Calculated properties

MgTiRu2 in P4/mmm by PET-OMat-S (machine-learned potential) => C44 69.67 GPa, ν_VRH 0.289, longitudinal wave velocity of the polycrystalline aggregate 5.592 km/s, shear sound speed (polycrystalline) 3.045 km/s, Debye temperature from elastic wave velocities 410.1 K
HgCd2Sn2Te5 in Imm2 by PBEsol => Voigt–Reuss–Hill shear modulus 19.96 GPa, Hill-averaged Young's modulus 53.05 GPa, ν_VRH 0.329, longitudinal wave velocity of the polycrystalline aggregate 3.214 km/s, shear sound speed (polycrystalline) 1.623 km/s, Debye temperature from elastic wave velocities 177.3 K
SrAu3Zn2 in P6/mmm by r2SCAN => resistivity ρ at 300 K 14 micro-ohm cm
Sn2Ge5C in Cmm2 by GFN1-xTB (tight binding) => shear sound speed (polycrystalline) 1.675 km/s, Debye temperature from elastic wave velocities 200.8 K
LuYPd4Al2 in P-6m2 by r2SCAN => resistivity ρ at 300 K 15 micro-ohm cm
NiWF6 in R-3 by MS-B86bl => net spin moment 0.2 μB per atom
BeGaAlTe4 in I-4, -0.8% biaxial strain in the (001) plane by HSE06 (remark: without LO-TO splitting) => ω_max(Γ) 465 1/cm
Cd5S3Se2 in I-4m2 by PBEsol => computed band gap 0.7 eV
Pd2CuGa in P4/mmm by r2SCAN => DOS within ~0.2 eV of EF 0.176 states/eV per atom, Fermi velocity averaged over the Fermi surface 6.324 10⁵ m/s
BeHg2Cd2S5 in Imm2 by r2SCAN-L => atomic volume 23 A^3/atom
CaMg2Sb2 in P-3m1, +1.5% uniaxial strain along [11-20] by PBEsol => lowest zone-centre optic mode frequency (negative when imaginary) 76.87 1/cm, average lattice thermal conductivity at room temperature 4.901 W/mK, lattice thermal conductivity perpendicular to the c axis at room temperature 4.928 W/mK, κph ∥ c at room temperature 4.846 W/mK, orientation-averaged phonon thermal conductivity at room temperature for isotopically pure material 4.958 W/mK [experimental value: unstrained CaMg2Sb2 (P-3m1): thermal conductivity 4.55 W/(m K) (polycrystal, 295 K, laser flash)]
SrBi2O4 in C2/m, +2% uniaxial strain along [001] by rVV10 => atomic volume 19 A^3/atom
Zr4CN in Cmmm, +1% biaxial strain in the (010) plane by HSEsol => DOS within ~0.2 eV of EF 0.433 states/eV per atom, total energy per atom referenced to zero strain 4.153 meV per atom, average of the two in-plane principal stresses (tension taken as positive) 4.010 GPa
GdY3O4F4 in Cm by BEEF-vdW => net spin moment 0.6 μB per atom
ZrTiTe4 in P2/m, -3% uniaxial strain along [001], other dimensions held by optB88-vdW => computed band gap 0.0 eV
Ag2InGaSeTe3 in P1, at 2 GPa by HSE06 => unit cell dimension a 6.247 angstrom, cell parameter along the b axis 6.315 angstrom, c lattice constant 7.446 angstrom, ρ 6.015 g/cc, mean nearest-neighbour (NN) spacing 2.569 angstrom, shortest Ga–neighbor distance in the first coordination shell 2.422 angstrom
SbSO in I4/mmm, +2% uniaxial strain along [110] by PET-MAD-S 1.6 (machine-learned potential) => atomic volume 18 A^3/atom
BaSrTa2O6 in P4/mmm, +2.4% shear strain between [001] and [110] by r2SCAN+rVV10 => DOS within ~0.2 eV of EF 0.241 states/eV per atom, total energy per atom referenced to zero strain 1.529 meV per atom, shear stress component 1.581 GPa
LaZr2Zn in P4/mmm by SevenNet-l3i5 (machine-learned potential) => atomic volume 24 A^3/atom
Sr3VBiO8 in R3m by PBEsol => computed band gap 1.6 eV
WSSe in P3m1 by LDA => computed band gap 0.6 eV [experimental value: WSSe (P3m1): optical gap 1.84 eV (film, 1 layer, photoluminescence band centre)]
Co2Zn2Ge in P-3m1 by LDA (remark: without LO-TO splitting) => ω_max(Γ) 299 1/cm
LaRu2Ga2B in P4/mmm by r2SCAN => atomic volume 17 A^3/atom
Cd8SeTe7 in P-42m by r2SCAN (remark: without LO-TO splitting) => ω_max(Γ) 171 1/cm